First-principles data

Q: What does r²SCAN give for Sr2NiPdN (P4/mmm)?
A: The interband ε2 (3 eV) is 8.0 and the interband ε2 (5 eV) is 3.0.

Q: What does r²SCAN give for rhombohedral Cu2H8Ra3 (R-3m, No. 166)?
A: The energy above hull is 0.0 meV/atom, the cohesive energy is 2.78 eV/atom, the density is 6.58 g/cm³ and the formation energy with spin-orbit coupling is -0.405 eV/atom.

Q: What does r²SCAN give for hexagonal Hf5Ti (P-62m, No. 189)?
A: The states at the Fermi level is 0.69 per eV per atom.

Q: What does r²SCAN give for orthorhombic AgAuHf2 (Pmma, No. 51)?
A: The mean Bader basin volume (Hf) is 17.5 Å³, the mean Bader basin volume (Ag) is 19.5 Å³ and the mean Bader basin volume (Au) is 22.7 Å³.

Task: estimate the r2SCAN+rVV10 result for monoclinic GeKPuSe4 (P21, No. 4).
Answer: sizes of spin moments (with spin-orbit coupling, Pu) 4.68 μB and net spin moment (with spin-orbit coupling) 4.85 μB per formula unit

Task: estimate the r2SCAN+rVV10 result for triclinic C19H13ClN2 (P-1, No. 2).
Answer: mean Bader basin volume (C) 10.1 Å³, mean Bader basin volume (H) 6.6 Å³, mean Bader basin volume (N) 16.6 Å³ and mean Bader basin volume (Cl) 31.4 Å³

Task: estimate the r²SCAN result for trigonal Al2O9Sr3W (P-3m1, No. 164).
Answer: elastic constant (C11) 344 GPa, elastic constant (C12) 105 GPa, elastic constant (C13) 81.6 GPa, elastic constant (C33) 364 GPa, elastic constant (C44) 95.7 GPa and elastic constant (C14) 33.3 GPa

Q: What does r2SCAN+rVV10 give for C7H7IO2 (P21)?
A: The formation energy is -0.20 eV per atom.

Q: What does r²SCAN give for K4HgNp3O12 (Im-3m)?
A: The electron effective mass is 0.86 electron masses.

Q: What does r²SCAN give for full-Heusler Co2FeSn?
A: The states at Fermi level with spin-orbit coupling is 0.15 per eV per atom.

Task: estimate the HSE06 result for orthorhombic AtHLi2O (Pnma, No. 62).
Answer: calculated least direct gap 4.33 eV, calculated band gap with spin-orbit coupling 3.49 eV and calculated least direct gap with spin-orbit coupling 3.49 eV

Q: What does r²SCAN give for orthorhombic IrNi6V (Amm2, No. 38)?
A: The states at Fermi level with spin-orbit coupling is 0.97 per eV per atom and the cohesive energy with spin-orbit coupling is 4.93 eV/atom.

Q: What does r²SCAN give for RbCr3S5 (C2/m)?
A: The bulk over shear modulus is 1.54, the longitudinal sound speed is 5.38 km/s, the transverse sound speed is 3.17 km/s, the mean sound speed is 3.52 km/s, the Debye temperature is 388 K and the minimum lattice thermal conductivity is 0.90 W/(m K).

Q: What does r2SCAN+rVV10 give for tetragonal Cl4H4NTl (I41/a, No. 88)?
A: The formation energy is -0.80 eV per atom.

Task: estimate the r2SCAN+rVV10 shifted to the HSE06 gap result for trigonal Cl6HfHg3Se2 (P-3m1, No. 164).
Answer: refractive index at long wavelengths 2.11, electronic permittivity 4.47, refractive index at 589 nm 2.20, birefringence at long wavelengths 0.085, birefringence at 589 nm 0.101 and Abbe number 18

Q: What does HSE06 give for K7TaAs4 (Pmn21)?
A: The calculated least direct gap is 1.88 eV, the calculated band gap with spin-orbit coupling is 1.87 eV and the calculated least direct gap with spin-orbit coupling is 1.87 eV.
In experiments on it, the band gap is 1.8 eV.